{"compound": "CuCrSeTe", "space_group": "#156", "system": "+1.6% [0001] uniaxial strain", "method": "DFT (r2SCAN)", "electronic DOS in a window of about ±0.2 eV centered on the Fermi energy [states/eV per atom]": 0.200, "avg. Fermi velocity vF [10⁵ m/s]": 3.385, "spin polarisation near the Fermi level [%]": 74.39, "maximum atom-resolved spin moment [μB]": 3.291}
{"compound": "Cd5CoO6", "space_group": "#156", "method": "CHGNet 0.3.0 (machine-learned potential)", "Hill shear modulus [GPa]": 22.15, "E_VRH [GPa]": 61.41, "C11 [GPa]": 119.5, "C12 [GPa]": 81.42, "C13 [GPa]": 69.98, "C33 [GPa]": 127.1}
{"compound": "Na5Sb5P6H2", "space_group": "#8", "system": "applied [100]–[010] shear of +4.5%", "method": "HSE06@PBE", "calculated band gap [eV]": 0.8}
{"compound": "Zr2HfSiO8", "space_group": "#8", "method": "SevenNet-0 (machine-learned potential)", "remark": "without LO-TO splitting", "highest-frequency Γ mode without LO–TO splitting [1/cm]": 817}
{"compound": "AlGa5P4As2", "space_group": "#8", "system": "-4.5% (100) biaxial strain, out-of-plane dimension fixed", "method": "DFT (PBEsol)", "average nearest-neighbor distance ⟨dNN⟩ [angstrom]": 2.302, "min. As–1NN distance [angstrom]": 2.358, "maximum first-shell bond length around arsenic [angstrom]": 2.368}
{"compound": "BiNaS2", "space_group": "#187", "system": "cell parameters taken from InBiS2", "method": "DFT (PBEsol)", "average nearest-neighbor distance ⟨dNN⟩ [angstrom]": 2.686, "avg. NN distance at the Na site (2 neighbors) [angstrom]": 2.643}
{"compound": "Ge2HfN4", "space_group": "#160", "method": "DFT (PBE)", "atomic volume [Å³/atom]": 12}
{"compound": "Na", "space_group": "#229", "system": "at a pressure of 2 GPa", "method": "DFT (PBE)", "volumetric mass density [g/cc]": 1.227, "average nearest-neighbor distance ⟨dNN⟩ [angstrom]": 3.431, "min. Na–1NN distance [angstrom]": 3.431, "maximum first-shell bond length around sodium [angstrom]": 3.431, "relative volume variation [%]": -16.73, "measured": "Na (Im-3m) at ambient pressure: density 966 kg/m³"}
{"compound": "SnHfO4", "space_group": "#164", "method": "optB88-vdW", "electron effective mass [m_0]": 0.43}
{"compound": "BiInCu3Pd", "space_group": "#187", "system": "at a pressure of 2 GPa", "method": "MACE-MPA-0 (machine-learned potential)", "atomic volume [Å³/atom]": 17}
{"compound": "AgKO", "space_group": "#139", "method": "DFT (PBE)", "volumetric mass density [g/cc]": 3.904, "average nearest-neighbor distance ⟨dNN⟩ [angstrom]": 2.292, "length of lattice vector a [angstrom]": 9.992, "cell parameter along the c axis [angstrom]": 5.554, "avg. NN distance at the K site (4 neighbors) [angstrom]": 2.762, "measured": "a = 9.925, c = 5.458 Å (diffraction); AgKO (tetragonal, I-4): density 4.01 g/cm³ (directly measured density)"}
{"compound": "AlN", "space_group": "#225", "system": "-0.8% (111) biaxial strain", "method": "PET-MAD-S 1.6 (machine-learned potential)", "wavenumber of the lowest-lying optical phonon at the Brillouin zone centre (negative if imaginary) [1/cm]": 467.0}